When an isolated sheet of MoTaTe4 is calculated with WC, the formation energy is -0.2 eV per atom.
When orthorhombic F2Sn is calculated with PET-MAD-S 1.6 (machine-learned potential) (remark: doubtful: it relaxed to a cell whose proportions differ from the given one's by over 8%), the formation energy is -2.4 eV per atom. In the lab, F2Sn (C2/c) shows a formation enthalpy of -648.5 kJ/mol (298.15 K).
We ran revPBE on SiO2 (space group P6222) (remark: doubtful: it includes the strain energy of another functional's geometry) and found that its formation energy is -2.4 eV per atom. In the lab, SiO2 (α-quartz) shows a formation enthalpy of -910.7 kJ/mol, or -3.146 eV/atom (298 K, assessed for consistency with phase equilibria).
We ran PET-OMAD-S (machine-learned potential) on ordered Cd0.2Zn0.8Se (space group R3m, No. 160) and found that its formation energy is -0.6 eV per atom.
We ran MACE-MPA-0 (machine-learned potential) on InGa2AlO6 (space group R3) and found that its formation energy is -2.2 eV per atom.
We ran rev-vdW-DF2 on an isolated sheet of GeSb2Te4 (space group R3m, No. 160) (layer number N = 1) and found that its formation energy is -0.1 eV per atom.
When Mg3SSeTe (space group P3m1) is calculated with PET-OMat-S (machine-learned potential), the formation energy is -1.1 eV per atom.
When a sheet of NiO8ICl (space group R3) (1 layer) is calculated with r2SCAN+rVV10, the formation energy is -0.2 eV per atom.
We ran DFT-LDA on CuInO4Sn (space group Imma, No. 74) and found that its formation energy is -1.5 eV per atom.
We ran SevenNet-l3i5 (machine-learned potential) on CeO8Zr3 (space group Pm-3m, No. 221) and found that its formation energy is -3.3 eV per atom.
When Ge2Bi2Te5 (space group Cm) is calculated with r²SCAN (remark: doubtful: it includes the strain energy of another functional's geometry), the formation energy is -0.1 eV per atom. When Ge2Bi2Te5 (P-3m1) is measured, the formation enthalpy is -210 kJ/mol (powder, 298 K, EMF of concentration cells).
We ran DFT-LDA on Y2Ni2BiSb (space group R3m) (remark: doubtful: it includes the strain energy of another functional's geometry) and found that its formation energy is -0.8 eV per atom.
When CaO6Sn2Sr (space group I-42m, No. 121) is calculated with SCAN (remark: doubtful: it includes the strain energy of another functional's geometry), the formation energy is -2.5 eV per atom.
We ran GGA-PBEsol on As2CCa2Y2 (space group P-6m2, No. 187) and found that its formation energy is -0.6 eV per atom.
We ran GGA-PBE on PtSeTe (space group P3m1, No. 156) (remark: doubtful: it includes the strain energy of another functional's geometry) and found that its formation energy is -0.3 eV per atom.
We ran MACE-MPA-0 (machine-learned potential) on AsCoMn (space group P-62m, No. 189) and found that its formation energy is -0.3 eV per atom.
When As2CaCd2 (space group P-3m1, No. 164) is calculated with GGA-PBE (remark: doubtful: it includes the strain energy of another functional's geometry), the formation energy is -0.6 eV per atom.
When Se4TaW (space group Pmmn, No. 59) is calculated with PBE+D3(BJ), the formation energy is -0.7 eV per atom.
We ran r²SCAN on HfScV2W2 (space group Imm2, No. 44) and found that its formation energy is 0.0 eV per atom.
When C2N3Nb4Ta (space group Pm, No. 6) is calculated with r²SCAN (remark: doubtful: it includes the strain energy of another functional's geometry), the formation energy is -1.0 eV per atom.
When RuIrCu6Al8 (space group Cmmm) is calculated with MACE-MPA-0 (machine-learned potential), the formation energy is -0.4 eV per atom.
When ordered Ge0.25Sn0.75O2 (space group R3m, No. 160) is calculated with AM05 (remark: doubtful: it includes the strain energy of another functional's geometry), the formation energy is -1.3 eV per atom.
We ran GGA-PBE on CoSiV (space group F-43m, No. 216) and found that its formation energy is -0.6 eV per atom.
When Al4AsIn4Sb7 (space group Fmm2, No. 42) is calculated with GGA-PBEsol, the formation energy is -0.1 eV per atom.